Q: What does PET-MAD-S 1.6 (machine-learned potential) give for monoclinic Hf3As4 (C2/m)?
A: The lowest optical-branch frequency at the BZ center (negative for an imaginary mode) is 87.46 cm-1.

Task: estimate the MS0 result for cubic Mg6SnO8 (Fm-3m) (ε_biax = +0.75% in the (001) plane) (remark: doubtful).
Answer: directionally averaged hole effective mass (harmonic mean) 1.604 mₑ

Task: estimate the MVS result for rhombohedral ZnIn2GeO6 (R3) ([0001] axis strained uniaxially by -1.6%).
Answer: calculated VBM–CBM gap 2.64 eV

Q: What does HSE06 give for orthorhombic Mg4SSe3 (Pmm2)?
A: The elastic Debye temperature θD is 281.4 K.

Task: estimate the HSE06+D3 result for monoclinic Hf3ZrS8 (P2/m).
Answer: density 5.237 g cm⁻³ and mean NN distance 2.535 Å

Task: estimate the r2SCAN result for trigonal Al2Ga2P3As (P3m1).
Answer: lattice parameter a 3.888 Å, cell length c 12.81 Å, density 3.578 g cm⁻³ and mean NN distance 2.380 Å

Q: What does SG4 give for tetragonal Ba4Bi2S (I4/mmm)?
A: The conduction-band effective mass is 0.08 mₑ.

Task: estimate the SevenNet-l3i5+D3(BJ) (machine-learned potential) result for rhombohedral Cu2NbVO6 (R3) ([0001] axis strained uniaxially by -4.5%).
Answer: strain energy 8.017 meV atom⁻¹ and uniaxial tensile stress (negative in compression) -5.308 GPa

Q: What does PET-OMat-S (machine-learned potential) give for tetragonal Co3Pd2Si5 (P4/mmm) (fixed Co3Ni2Si5 cell)?
A: The Voigt–Reuss–Hill shear modulus is 50.38 GPa, the Hill Young's modulus EH is 143.0 GPa, the single-crystal elastic constant C11 is 323.3 GPa, the single-crystal elastic constant C12 is 294.2 GPa, the single-crystal elastic constant C13 is 261.1 GPa and the single-crystal elastic constant C33 is 388.7 GPa.

Task: estimate the SevenNet-0 (machine-learned potential) result for monoclinic zinc tungstate (P2/c) ([001] axis strained uniaxially by -1%).
Answer: strain energy 0.587 meV atom⁻¹ and uniaxial tensile stress (negative in compression) -1.630 GPa

Task: estimate the rVV10 result for hexagonal HfTaAl (P63/mmc) (fixed TiTaAl cell).
Answer: mean density of states in a window of roughly ±0.2 eV centred on EF 0.370 states/eV per atom

Q: What does HISS give for copper molybdate-III (remark: not the ground state)?
A: The magnetic moment is 0.17 μB/atom.

Task: estimate the r2SCAN result for NiPtAl2 (P4/mmm) (on the lattice of RhPtAl2).
Answer: mean density of states in a window of roughly ±0.2 eV centred on EF 0.455 states/eV per atom, mean Fermi velocity ⟨vF⟩ 6.238 10⁵ m/s and largest local magnetic moment (spin contribution) 0.000 μB

Task: estimate the r2SCAN result for rhombohedral Pd3Ni3Ag2AuIn6 (R3).
Answer: E_f -0.26 eV per atom

Q: What does mBEEF give for C26H28N4O2 (P21/c)?
A: The calculated VBM–CBM gap is 2.20 eV.

Q: What does HSE06 give for orthorhombic barium disilicide (Pnma) (at a pressure of 4 GPa)?
A: The calculated direct band gap is 1.248 eV.
Experimentally, BaSi2 (Pnma) has a smallest direct gap of 1.39 eV (film, 500 nm, 295 K, direct absorption edge from photocurrent spectrum).